First-principles data

Q: What does DFT (r2SCAN) give for monoclinic double perovskite Sr2InNbO6?
A: The lattice thermal conductivity along a at 300 K by the Boltzmann equation in r2SCAN is 3.64 W/(m K), the lattice thermal conductivity along b at 300 K by the Boltzmann equation in r2SCAN is 3.50 W/(m K), the lattice thermal conductivity along c at 300 K by the Boltzmann equation in r2SCAN is 3.67 W/(m K), the free path beyond which half of the heat is carried at 300 K by the Boltzmann equation in r2SCAN is 24.1 nm, the mean lattice thermal conductivity with one isotope of each element at 300 K by the Boltzmann equation in r2SCAN is 3.64 W/(m K) and the share of the heat-carrying phonons' scattering that is by four-phonon collisions at 300 K by the Boltzmann equation in r2SCAN is 10.0 %.

Q: What does DFT (r2SCAN) give for Dy2MgTiO6 (P21/c)?
A: The lattice thermal conductivity along a at 300 K by the Boltzmann equation in r2SCAN is 5.42 W/(m K), the lattice thermal conductivity along b at 300 K by the Boltzmann equation in r2SCAN is 5.04 W/(m K), the lattice thermal conductivity along c at 300 K by the Boltzmann equation in r2SCAN is 5.22 W/(m K), the free path beyond which half of the heat is carried at 300 K by the Boltzmann equation in r2SCAN is 68.0 nm, the mean lattice thermal conductivity with one isotope of each element at 300 K by the Boltzmann equation in r2SCAN is 5.18 W/(m K) and the share of the heat-carrying phonons' scattering that is by four-phonon collisions at 300 K by the Boltzmann equation in r2SCAN is 8.4 %.

Q: What does DFT (r2SCAN) give for rhombohedral Al4C3?
A: The lattice thermal conductivity along a at 300 K by the Boltzmann equation in r2SCAN is 28.53 W/(m K), the lattice thermal conductivity along b at 300 K by the Boltzmann equation in r2SCAN is 28.53 W/(m K), the lattice thermal conductivity along c at 300 K by the Boltzmann equation in r2SCAN is 28.29 W/(m K), the free path beyond which half of the heat is carried at 300 K by the Boltzmann equation in r2SCAN is 53.9 nm, the mean lattice thermal conductivity with one isotope of each element at 300 K by the Boltzmann equation in r2SCAN is 28.50 W/(m K) and the share of the heat-carrying phonons' scattering that is by four-phonon collisions at 300 K by the Boltzmann equation in r2SCAN is 4.0 %.

Task: estimate the DFT (r2SCAN) result for Cd1 Cu2 Ge1 S3 Se1 (Cm, no. 8).
Answer: lattice thermal conductivity along a at 300 K by the Boltzmann equation in r2SCAN 4.74 W/(m K), lattice thermal conductivity along b at 300 K by the Boltzmann equation in r2SCAN 4.43 W/(m K), lattice thermal conductivity along c at 300 K by the Boltzmann equation in r2SCAN 3.90 W/(m K), free path beyond which half of the heat is carried at 300 K by the Boltzmann equation in r2SCAN 127.3 nm, mean lattice thermal conductivity with one isotope of each element at 300 K by the Boltzmann equation in r2SCAN 4.20 W/(m K) and share of the heat-carrying phonons' scattering that is by four-phonon collisions at 300 K by the Boltzmann equation in r2SCAN 15.7 %

Task: estimate the DFT (r2SCAN) result for Cd1 Mg1 P4 Sn2 (I-4, no. 82).
Answer: lattice thermal conductivity along a at 300 K by the Boltzmann equation in r2SCAN 15.22 W/(m K), lattice thermal conductivity along b at 300 K by the Boltzmann equation in r2SCAN 15.22 W/(m K), lattice thermal conductivity along c at 300 K by the Boltzmann equation in r2SCAN 15.57 W/(m K), free path beyond which half of the heat is carried at 300 K by the Boltzmann equation in r2SCAN 348.9 nm, mean lattice thermal conductivity with one isotope of each element at 300 K by the Boltzmann equation in r2SCAN 16.17 W/(m K) and share of the heat-carrying phonons' scattering that is by four-phonon collisions at 300 K by the Boltzmann equation in r2SCAN 13.3 %

Q: What does DFT (r2SCAN) give for MgGa2Te4 (I-4)?
A: The lattice thermal conductivity along a at 300 K by the Boltzmann equation in r2SCAN is 3.92 W/(m K), the lattice thermal conductivity along b at 300 K by the Boltzmann equation in r2SCAN is 3.92 W/(m K), the lattice thermal conductivity along c at 300 K by the Boltzmann equation in r2SCAN is 5.55 W/(m K), the free path beyond which half of the heat is carried at 300 K by the Boltzmann equation in r2SCAN is 82.1 nm, the mean lattice thermal conductivity with one isotope of each element at 300 K by the Boltzmann equation in r2SCAN is 4.57 W/(m K) and the share of the heat-carrying phonons' scattering that is by four-phonon collisions at 300 K by the Boltzmann equation in r2SCAN is 8.5 %.

Q: What does DFT (r2SCAN) give for SrSnTeO6 (P312)?
A: The lattice thermal conductivity along a at 300 K by the Boltzmann equation in r2SCAN is 9.95 W/(m K), the lattice thermal conductivity along b at 300 K by the Boltzmann equation in r2SCAN is 9.95 W/(m K), the lattice thermal conductivity along c at 300 K by the Boltzmann equation in r2SCAN is 4.36 W/(m K), the free path beyond which half of the heat is carried at 300 K by the Boltzmann equation in r2SCAN is 36.5 nm, the mean lattice thermal conductivity with one isotope of each element at 300 K by the Boltzmann equation in r2SCAN is 8.21 W/(m K) and the share of the heat-carrying phonons' scattering that is by four-phonon collisions at 300 K by the Boltzmann equation in r2SCAN is 5.1 %.

Task: estimate the r²SCAN+rVV10 result for Er1 I1 O1 (P4/nmm, no. 129).
Answer: lattice thermal conductivity along a at 300 K by the Boltzmann equation in r2SCAN 9.09 W/(m K), lattice thermal conductivity along b at 300 K by the Boltzmann equation in r2SCAN 9.09 W/(m K), lattice thermal conductivity along c at 300 K by the Boltzmann equation in r2SCAN 0.68 W/(m K), free path beyond which half of the heat is carried at 300 K by the Boltzmann equation in r2SCAN 15.5 nm, mean lattice thermal conductivity with one isotope of each element at 300 K by the Boltzmann equation in r2SCAN 6.30 W/(m K) and share of the heat-carrying phonons' scattering that is by four-phonon collisions at 300 K by the Boltzmann equation in r2SCAN 10.5 %

Q: What does DFT (r2SCAN) give for As1 Mg1 P1 Si1 (I212121, no. 24)?
A: The lattice thermal conductivity along a at 300 K by the Boltzmann equation in r2SCAN is 17.45 W/(m K), the lattice thermal conductivity along b at 300 K by the Boltzmann equation in r2SCAN is 19.06 W/(m K), the lattice thermal conductivity along c at 300 K by the Boltzmann equation in r2SCAN is 16.44 W/(m K), the free path beyond which half of the heat is carried at 300 K by the Boltzmann equation in r2SCAN is 199.8 nm, the mean lattice thermal conductivity with one isotope of each element at 300 K by the Boltzmann equation in r2SCAN is 17.91 W/(m K) and the share of the heat-carrying phonons' scattering that is by four-phonon collisions in r2SCAN at 300 K is 7.1 %.

Q: What does r²SCAN+rVV10 give for Cd1 Hg2 S1 Te2 (Cmc21, no. 36)?
A: The lattice thermal conductivity along a at 300 K by the Boltzmann equation in r2SCAN is 0.40 W/(m K), the lattice thermal conductivity along b at 300 K by the Boltzmann equation in r2SCAN is 0.43 W/(m K), the lattice thermal conductivity along c at 300 K by the Boltzmann equation in r2SCAN is 0.51 W/(m K), the free path beyond which half of the heat is carried at 300 K by the Boltzmann equation in r2SCAN is 6.5 nm, the mean lattice thermal conductivity with one isotope of each element at 300 K by the Boltzmann equation in r2SCAN is 0.45 W/(m K) and the share of the heat-carrying phonons' scattering that is by four-phonon collisions at 300 K by the Boltzmann equation in r2SCAN is 38.7 %.

Q: What does r²SCAN+rVV10 give for Sr3AlAs3 (Cmce)?
A: The lattice thermal conductivity along a at 300 K by the Boltzmann equation in r2SCAN is 1.69 W/(m K), the lattice thermal conductivity along b at 300 K by the Boltzmann equation in r2SCAN is 1.66 W/(m K), the lattice thermal conductivity along c at 300 K by the Boltzmann equation in r2SCAN is 2.09 W/(m K), the free path beyond which half of the heat is carried at 300 K by the Boltzmann equation in r2SCAN is 31.7 nm, the mean lattice thermal conductivity with one isotope of each element at 300 K by the Boltzmann equation in r2SCAN is 1.81 W/(m K) and the share of the heat-carrying phonons' scattering that is by four-phonon collisions at 300 K by the Boltzmann equation in r2SCAN is 6.3 %.

Task: estimate the r²SCAN+rVV10 result for As3 Ga1 In2 (I-4m2, no. 119).
Answer: lattice thermal conductivity along a at 300 K by the Boltzmann equation in r2SCAN 18.57 W/(m K), lattice thermal conductivity along b at 300 K by the Boltzmann equation in r2SCAN 18.57 W/(m K), lattice thermal conductivity along c at 300 K by the Boltzmann equation in r2SCAN 13.85 W/(m K), free path beyond which half of the heat is carried at 300 K by the Boltzmann equation in r2SCAN 264.8 nm, mean lattice thermal conductivity with one isotope of each element at 300 K by the Boltzmann equation in r2SCAN 17.05 W/(m K) and share of the heat-carrying phonons' scattering that is by four-phonon collisions at 300 K by the Boltzmann equation in r2SCAN 16.5 %

Task: estimate the DFT (r2SCAN) result for MgSeO3 (Pnma).
Answer: lattice thermal conductivity along a at 300 K by the Boltzmann equation in r2SCAN 6.28 W/(m K), lattice thermal conductivity along b at 300 K by the Boltzmann equation in r2SCAN 6.26 W/(m K), lattice thermal conductivity along c at 300 K by the Boltzmann equation in r2SCAN 5.98 W/(m K), free path beyond which half of the heat is carried at 300 K by the Boltzmann equation in r2SCAN 23.7 nm, mean lattice thermal conductivity with one isotope of each element at 300 K by the Boltzmann equation in r2SCAN 6.29 W/(m K) and share of the heat-carrying phonons' scattering that is by four-phonon collisions at 300 K by the Boltzmann equation in r2SCAN 3.9 %

Task: estimate the DFT (r2SCAN) result for S2 Sc1 Tl1 (P63/mmc, no. 194).
Answer: lattice thermal conductivity along a at 300 K by the Boltzmann equation in r2SCAN 2.91 W/(m K), lattice thermal conductivity along b at 300 K by the Boltzmann equation in r2SCAN 2.91 W/(m K), lattice thermal conductivity along c at 300 K by the Boltzmann equation in r2SCAN 1.09 W/(m K), free path beyond which half of the heat is carried at 300 K by the Boltzmann equation in r2SCAN 5.2 nm, mean lattice thermal conductivity with one isotope of each element at 300 K by the Boltzmann equation in r2SCAN 2.31 W/(m K) and share of the heat-carrying phonons' scattering that is by four-phonon collisions at 300 K by the Boltzmann equation in r2SCAN 23.6 %

Q: What does DFT (r2SCAN) give for NaPr3Ge4O13 (P-1)?
A: The lattice thermal conductivity along a at 300 K by the Boltzmann equation in r2SCAN is 2.07 W/(m K), the lattice thermal conductivity along b at 300 K by the Boltzmann equation in r2SCAN is 1.57 W/(m K), the lattice thermal conductivity along c at 300 K by the Boltzmann equation in r2SCAN is 1.51 W/(m K), the free path beyond which half of the heat is carried at 300 K by the Boltzmann equation in r2SCAN is 14.1 nm, the mean lattice thermal conductivity with one isotope of each element at 300 K by the Boltzmann equation in r2SCAN is 1.71 W/(m K) and the share of the heat-carrying phonons' scattering that is by four-phonon collisions at 300 K by the Boltzmann equation in r2SCAN is 13.0 %.

Task: estimate the DFT (r2SCAN) result for Be1 Se4 Zn3 (P-43m, no. 215).
Answer: lattice thermal conductivity along a at 300 K by the Boltzmann equation in r2SCAN 15.97 W/(m K), lattice thermal conductivity along b at 300 K by the Boltzmann equation in r2SCAN 15.97 W/(m K), lattice thermal conductivity along c at 300 K by the Boltzmann equation in r2SCAN 15.97 W/(m K), free path beyond which half of the heat is carried at 300 K by the Boltzmann equation in r2SCAN 125.0 nm, mean lattice thermal conductivity with one isotope of each element at 300 K by the Boltzmann equation in r2SCAN 17.24 W/(m K) and share of the heat-carrying phonons' scattering that is by four-phonon collisions at 300 K by the Boltzmann equation in r2SCAN 13.2 %

Q: What does DFT (r2SCAN) give for AlN (Fm-3m)?
A: The lattice thermal conductivity along a at 300 K by the Boltzmann equation in r2SCAN is 75.34 W/(m K), the lattice thermal conductivity along b at 300 K by the Boltzmann equation in r2SCAN is 75.34 W/(m K), the lattice thermal conductivity along c at 300 K by the Boltzmann equation in r2SCAN is 75.34 W/(m K), the free path beyond which half of the heat is carried at 300 K by the Boltzmann equation in r2SCAN is 66.8 nm, the mean lattice thermal conductivity with one isotope of each element at 300 K by the Boltzmann equation in r2SCAN is 75.38 W/(m K) and the share of the heat-carrying phonons' scattering that is by four-phonon collisions at 300 K by the Boltzmann equation in r2SCAN is 5.6 %.
In experiments on AlN (P63mc), the thermal conductivity is 285 W/(m K) (295 K). In experiments on AlN (wurtzite, P63mc), the thermal conductivity is 2.85 W/(cm K) (300 K, highest measured value).

Task: estimate the DFT (r2SCAN) result for Cu2 Hg1 S3 Se1 Sn1 (Cm, no. 8) (remark: without scattering by electrons).
Answer: lattice thermal conductivity along a at 300 K by the Boltzmann equation in r2SCAN 1.96 W/(m K), lattice thermal conductivity along b at 300 K by the Boltzmann equation in r2SCAN 1.71 W/(m K), lattice thermal conductivity along c at 300 K by the Boltzmann equation in r2SCAN 1.61 W/(m K), mean lattice thermal conductivity with one isotope of each element at 300 K by the Boltzmann equation in r2SCAN 1.70 W/(m K) and lattice thermal conductivity in its best direction at 300 K by the Boltzmann equation in r2SCAN 1.96 W/(m K)

Task: estimate the DFT (r2SCAN) result for γ-orthorhombic B.
Answer: lattice thermal conductivity along a at 300 K by the Boltzmann equation in r2SCAN 61.87 W/(m K), lattice thermal conductivity along b at 300 K by the Boltzmann equation in r2SCAN 39.20 W/(m K), lattice thermal conductivity along c at 300 K by the Boltzmann equation in r2SCAN 27.88 W/(m K), free path beyond which half of the heat is carried at 300 K by the Boltzmann equation in r2SCAN 166.8 nm, mean lattice thermal conductivity with one isotope of each element at 300 K by the Boltzmann equation in r2SCAN 46.03 W/(m K) and share of the heat-carrying phonons' scattering that is by four-phonon collisions at 300 K by the Boltzmann equation in r2SCAN 8.8 %
In experiments on B (rhombic), the thermal conductivity is 27.4 W/(m K) (298 K). In experiments on B (β, R-3m), the thermal conductivity is 0.27 W/(cm K) (single crystal, 290 K, averaged over crystal directions).

Q: What does r²SCAN+rVV10 give for GaSn2Sb (I-42d) (remark: without scattering by electrons; metallic, and in good metals electrons carry most of the heat; the lattice part leaves out scattering by electrons, so may be too high)?
A: The lattice thermal conductivity along a at 300 K by the Boltzmann equation in r2SCAN is 12.58 W/(m K), the lattice thermal conductivity along b at 300 K by the Boltzmann equation in r2SCAN is 12.58 W/(m K), the lattice thermal conductivity along c at 300 K by the Boltzmann equation in r2SCAN is 11.63 W/(m K), the mean lattice thermal conductivity with one isotope of each element at 300 K by the Boltzmann equation in r2SCAN is 12.54 W/(m K) and the lattice thermal conductivity in its best direction at 300 K by the Boltzmann equation in r2SCAN is 12.58 W/(m K).

Task: estimate the DFT (r2SCAN) result for MgCdO2 (R-3m).
Answer: lattice thermal conductivity along a at 300 K by the Boltzmann equation in r2SCAN 9.04 W/(m K), lattice thermal conductivity along b at 300 K by the Boltzmann equation in r2SCAN 9.04 W/(m K), lattice thermal conductivity along c at 300 K by the Boltzmann equation in r2SCAN 8.10 W/(m K), free path beyond which half of the heat is carried at 300 K by the Boltzmann equation in r2SCAN 19.8 nm, mean lattice thermal conductivity with one isotope of each element at 300 K by the Boltzmann equation in r2SCAN 8.97 W/(m K) and share of the heat-carrying phonons' scattering that is by four-phonon collisions at 300 K by the Boltzmann equation in r2SCAN 8.0 %

Q: What does r²SCAN+rVV10 give for As1 In2 P1 (P-4m2, no. 115)?
A: The lattice thermal conductivity along a at 300 K by the Boltzmann equation in r2SCAN is 38.68 W/(m K), the lattice thermal conductivity along b at 300 K by the Boltzmann equation in r2SCAN is 38.68 W/(m K), the lattice thermal conductivity along c at 300 K by the Boltzmann equation in r2SCAN is 36.00 W/(m K), the free path beyond which half of the heat is carried at 300 K by the Boltzmann equation in r2SCAN is 949.9 nm, the mean lattice thermal conductivity with one isotope of each element at 300 K by the Boltzmann equation in r2SCAN is 37.89 W/(m K) and the share of the heat-carrying phonons' scattering that is by four-phonon collisions at 300 K by the Boltzmann equation in r2SCAN is 33.0 %.

Q: What does DFT (r2SCAN) give for SrMg2P2 (P-3m1)?
A: The lattice thermal conductivity along a at 300 K by the Boltzmann equation in r2SCAN is 8.01 W/(m K), the lattice thermal conductivity along b at 300 K by the Boltzmann equation in r2SCAN is 8.01 W/(m K), the lattice thermal conductivity along c at 300 K by the Boltzmann equation in r2SCAN is 6.35 W/(m K), the free path beyond which half of the heat is carried at 300 K by the Boltzmann equation in r2SCAN is 51.5 nm, the mean lattice thermal conductivity with one isotope of each element at 300 K by the Boltzmann equation in r2SCAN is 7.56 W/(m K) and the share of the heat-carrying phonons' scattering that is by four-phonon collisions at 300 K by the Boltzmann equation in r2SCAN is 4.0 %.

Task: estimate the DFT (r2SCAN) result for CsPd2O3 (R-3m).
Answer: lattice thermal conductivity along a at 300 K by the Boltzmann equation in r2SCAN 8.65 W/(m K), lattice thermal conductivity along b at 300 K by the Boltzmann equation in r2SCAN 8.65 W/(m K), lattice thermal conductivity along c at 300 K by the Boltzmann equation in r2SCAN 1.87 W/(m K), free path beyond which half of the heat is carried at 300 K by the Boltzmann equation in r2SCAN 17.8 nm, mean lattice thermal conductivity with one isotope of each element at 300 K by the Boltzmann equation in r2SCAN 6.94 W/(m K) and share of the heat-carrying phonons' scattering that is by four-phonon collisions at 300 K by the Boltzmann equation in r2SCAN 7.1 %

Task: estimate the DFT (r2SCAN) result for KGd2AgS4 (Cmcm) (remark: without scattering by spins).
Answer: lattice thermal conductivity along a at 300 K by the Boltzmann equation in r2SCAN 2.52 W/(m K), lattice thermal conductivity along b at 300 K by the Boltzmann equation in r2SCAN 1.47 W/(m K), lattice thermal conductivity along c at 300 K by the Boltzmann equation in r2SCAN 1.54 W/(m K), mean lattice thermal conductivity with one isotope of each element at 300 K by the Boltzmann equation in r2SCAN 1.85 W/(m K) and lattice thermal conductivity in its best direction at 300 K by the Boltzmann equation in r2SCAN 2.52 W/(m K)

Task: estimate the r²SCAN+rVV10 result for Al1 As1 O4 (P3121, no. 152).
Answer: lattice thermal conductivity along a at 300 K by the Boltzmann equation in r2SCAN 4.05 W/(m K), lattice thermal conductivity along b at 300 K by the Boltzmann equation in r2SCAN 4.05 W/(m K), lattice thermal conductivity along c at 300 K by the Boltzmann equation in r2SCAN 8.06 W/(m K), free path beyond which half of the heat is carried at 300 K by the Boltzmann equation in r2SCAN 35.4 nm, mean lattice thermal conductivity with one isotope of each element at 300 K by the Boltzmann equation in r2SCAN 5.38 W/(m K) and share of the heat-carrying phonons' scattering that is by four-phonon collisions at 300 K by the Boltzmann equation in r2SCAN 23.5 %

Task: estimate the r²SCAN+rVV10 result for As4 Hg1 In4 Se1 (R3m, no. 160) (remark: without scattering by electrons).
Answer: lattice thermal conductivity along a at 300 K by the Boltzmann equation in r2SCAN 3.52 W/(m K), lattice thermal conductivity along b at 300 K by the Boltzmann equation in r2SCAN 3.52 W/(m K), lattice thermal conductivity along c at 300 K by the Boltzmann equation in r2SCAN 1.15 W/(m K), mean lattice thermal conductivity with one isotope of each element at 300 K by the Boltzmann equation in r2SCAN 2.74 W/(m K) and lattice thermal conductivity in its best direction at 300 K by the Boltzmann equation in r2SCAN 3.52 W/(m K)

Task: estimate the DFT (r2SCAN) result for Ga4 O11 Y4 (P1, no. 1).
Answer: lattice thermal conductivity along a at 300 K by the Boltzmann equation in r2SCAN 2.98 W/(m K), lattice thermal conductivity along b at 300 K by the Boltzmann equation in r2SCAN 2.84 W/(m K), lattice thermal conductivity along c at 300 K by the Boltzmann equation in r2SCAN 3.31 W/(m K), free path beyond which half of the heat is carried at 300 K by the Boltzmann equation in r2SCAN 23.1 nm, mean lattice thermal conductivity with one isotope of each element at 300 K by the Boltzmann equation in r2SCAN 3.05 W/(m K) and share of the heat-carrying phonons' scattering that is by four-phonon collisions at 300 K by the Boltzmann equation in r2SCAN 10.3 %

Task: estimate the DFT (r2SCAN) result for Cd1 Cs1 Lu1 Te3 (Cmcm, no. 63).
Answer: lattice thermal conductivity along a at 300 K by the Boltzmann equation in r2SCAN 1.32 W/(m K), lattice thermal conductivity along b at 300 K by the Boltzmann equation in r2SCAN 0.33 W/(m K), lattice thermal conductivity along c at 300 K by the Boltzmann equation in r2SCAN 0.84 W/(m K), free path beyond which half of the heat is carried at 300 K by the Boltzmann equation in r2SCAN 11.6 nm, mean lattice thermal conductivity with one isotope of each element at 300 K by the Boltzmann equation in r2SCAN 0.84 W/(m K) and share of the heat-carrying phonons' scattering that is by four-phonon collisions at 300 K by the Boltzmann equation in r2SCAN 16.7 %

Q: What does DFT (r2SCAN) give for scheelite ScVO4?
A: The lattice thermal conductivity along a at 300 K by the Boltzmann equation in r2SCAN is 6.10 W/(m K), the lattice thermal conductivity along b at 300 K by the Boltzmann equation in r2SCAN is 6.10 W/(m K), the lattice thermal conductivity along c at 300 K by the Boltzmann equation in r2SCAN is 4.17 W/(m K), the free path beyond which half of the heat is carried at 300 K by the Boltzmann equation in r2SCAN is 7.6 nm, the mean lattice thermal conductivity with one isotope of each element at 300 K by the Boltzmann equation in r2SCAN is 5.46 W/(m K) and the share of the heat-carrying phonons' scattering that is by four-phonon collisions at 300 K by the Boltzmann equation in r2SCAN is 4.2 %.

Task: estimate the DFT (r2SCAN) result for chalcopyrite AgGaSe2 (I-42d, no. 122).
Answer: lattice thermal conductivity along a at 300 K by the Boltzmann equation in r2SCAN 0.84 W/(m K), lattice thermal conductivity along b at 300 K by the Boltzmann equation in r2SCAN 0.84 W/(m K), lattice thermal conductivity along c at 300 K by the Boltzmann equation in r2SCAN 0.73 W/(m K), free path beyond which half of the heat is carried at 300 K by the Boltzmann equation in r2SCAN 7.5 nm, mean lattice thermal conductivity with one isotope of each element at 300 K by the Boltzmann equation in r2SCAN 0.81 W/(m K) and share of the heat-carrying phonons' scattering that is by four-phonon collisions at 300 K by the Boltzmann equation in r2SCAN 34.2 %
As measured, it has a thermal conductivity of 1.1 W/(m K) (single crystal, in the basal plane) and a thermal conductivity of 1 W/(m K) (single crystal, along c).

Q: What does DFT (r2SCAN) give for Ba1 O3 Si1 (P21/c, no. 14)?
A: The lattice thermal conductivity along a at 300 K by the Boltzmann equation in r2SCAN is 1.81 W/(m K), the lattice thermal conductivity along b at 300 K by the Boltzmann equation in r2SCAN is 1.75 W/(m K), the lattice thermal conductivity along c at 300 K by the Boltzmann equation in r2SCAN is 1.78 W/(m K), the free path beyond which half of the heat is carried at 300 K by the Boltzmann equation in r2SCAN is 27.1 nm, the mean lattice thermal conductivity with one isotope of each element at 300 K by the Boltzmann equation in r2SCAN is 1.74 W/(m K) and the share of the heat-carrying phonons' scattering that is by four-phonon collisions at 300 K by the Boltzmann equation in r2SCAN is 8.4 %.